Simulation summary

Q: What does PW91 give for the (010) surface of Li2SbNbO6 (Amm2) (10.0 Å film) (remark: doubtful: it includes the strain energy of another functional's geometry)?
A: The surface energy is 0.14 J m-2.

Q: What does SevenNet-l3i5 (machine-learned potential) give for MoTi(100) (Cmmm) (14.3 Å thick film)?
A: The surface energy is 2.13 J m-2.

Task: estimate the GGA-PBE result for the point defect Li_i× in aluminum arsenide (AlAs) (32 atoms per supercell).
Answer: maximum change in position of a host atom 0.052 Å

Q: What does GGA-PBE give for Pb substituting for In in InBi (P4/nmm) (1 in 16)?
A: The DOS near E_F (about ±0.4 eV) is 0.398 states/eV per atom.

Q: What does HSE give for 4H-silicon carbide(10-10) (10.7 Å thick hydrogen-passivated film)?
A: The theoretical E_g (direct) is 3.604 eV.
Measurements on bulk SiC (cubic, F-43m) find a smallest direct gap of 6.0 eV (300 K).

Task: estimate the MACE-MPA-0 (machine-learned potential) result for hexagonal gadolinium oxide(0001) (P-3m1) (11.9 Å thick film).
Answer: surface energy 0.79 J m-2

Task: estimate the LDA result for the (110) surface of V2CB (P4/mmm) (4.2 Å film).
Answer: E_vac − E_F 4.89 eV

Task: estimate the r2SCAN+D4 result for GaIn4BP3As3 (Cm).
Answer: hole effective mass (harmonic mean over directions) 0.106 m₀

Q: What does r²SCAN give for YLaSe2 (P4/mmm)?
A: The atomic volume is 26.3 Å^3/atom.

Q: What does r²SCAN give for GeSnO4(010) (Cmmm) (13.3 Å thick film)?
A: The conduction band minimum below the vacuum level is 6.18 eV.

Q: What does GGA-PBEsol give for Ti substituting for Zr in ZrO2 (P42/nmc) (1 in 8)?
A: The cell length a is 3.591 Å, the length of lattice vector c is 5.079 Å, the average bond length at the dopant site (4 nearest neighbors) is 1.879 Å and the relative change in mean atomic volume is -1.678 %.

Task: estimate the GGA-PBE result for a neutral O vacancy (site 2 of 2) in BaSr2Ti3O9 (P-3m1) (30-atom cell, from the pure elements).
Answer: E_f 4.99 eV

Q: What does PBE+D3(BJ) give for GaAl3O6 (Cm)?
A: The theoretical band gap E_g is 3.52 eV.
When GaAl3O6 (alloy, R-3c) is measured, the band gap is 7.88 eV (film, XPS energy-loss onset).

Q: What does LDA give for chalcopyrite NaPN2(110) (I-42d) (7.0 Å thick film)?
A: The conduction band minimum below the vacuum level is 2.64 eV.

Q: What does MACE-MPA-0 (machine-learned potential) give for the point defect Pb_Al in AlBN2 (P3m1) (on 1 of 9 sublattice sites)?
A: The substitution energy E_sub is 7.50 eV.

Q: What does PBE0@PBE give for RbO3Br(11-20) (R3m) (6.1 Å thick film)?
A: The theoretical band gap E_g is 6.85 eV.

Q: What does PET-OMAD-S (machine-learned potential) give for Ti2Hf3N5 (Immm)?
A: The formation enthalpy is -1.93 eV atom⁻¹.

Q: What does GGA-PBE give for Fe4Te3S5 (R3)?
A: The formation enthalpy is -0.29 eV atom⁻¹.

Q: What does GGA-PBE give for Zr3Mg (Pm-3m)?
A: The DOS near E_F (about ±0.2 eV) is 1.016 states/eV per atom.

Q: What does r2SCAN+rVV10 give for Sb2Ga2Se4TeS (Pm)?
A: The theoretical band gap E_g is 0.00 eV.

Task: estimate the PBE+D3(BJ) result for a neutral F interstitial in Mg2CdZnO4 (P4/mmm) (32-atom cell).
Answer: theoretical widest gap in the density of states around E_F 0.953 eV and theoretical E_gap (HOMO-LUMO) 0.000 eV

Q: What does r²SCAN give for Si2GeSn(11-20) (P3m1) (8.1 Å thick hydrogen-passivated film)?
A: The theoretical E_g (direct) is 1.839 eV.

Task: estimate the LDA result for MoTiS4 (P-6m2) (remark: doubtful: it includes the strain energy of another functional's geometry).
Answer: formation enthalpy -1.19 eV atom⁻¹

Task: estimate the PBE0@PBE result for the (110) facet of magnesium oxide (MgO) (9.0 Å thick film).
Answer: theoretical E_g (direct) 4.340 eV
In experiments on bulk MgO (magnesia, Fm-3m), the band gap is 7.8 eV.

Q: What does GGA-PBE give for HgTeWO6 (P-42_1m)?
A: The cell length a is 5.360 Å, the length of lattice vector c is 9.546 Å, the density is 7.364 g/cm³, the mean nearest-neighbor separation is 1.903 Å and the shortest nearest-neighbor distance is 1.751 Å.

Task: estimate the GGA-PBE result for Na6O2BrCl (Fm-3m).
Answer: hole effective mass (harmonic mean over directions) 1.570 m₀

Task: estimate the r²SCAN result for Al2Ga(001) (Immm) (4.3 Å thick film) (remark: doubtful: it includes the strain energy of another functional's geometry).
Answer: surface energy 1.01 J m-2

Q: What does GGA-PBEsol give for pyrite palladium diselenide(010) (6.3 Å thick film)?
A: The mean nearest-neighbor separation is 2.463 Å, the vertical distance between the film's topmost and bottommost nuclei is 4.628 Å and the shortest nearest-neighbor distance is 2.436 Å.

Task: estimate the PET-OMat-S (machine-learned potential) result for Mn substituting for Ti (site 2 of 3) in Ti3WAl8 (Amm2) (1 in 9).
Answer: substitution energy E_sub 1.10 eV

Task: estimate the GGA-PBEsol result for Mn9Cu3C2N (P-3m1).
Answer: net magnetic moment μ 1.30 μB/atom

Task: estimate the GGA-PBEsol result for ZrHf2CN2(10-10) (P-3m1) (11.3 Å thick film) (remark: doubtful: it includes the strain energy of another functional's geometry).
Answer: surface energy 3.12 J m-2

Task: estimate the HSE result for a freestanding sheet of Si3H (F-terminated in place of the outermost H).
Answer: theoretical E_g (direct) 2.170 eV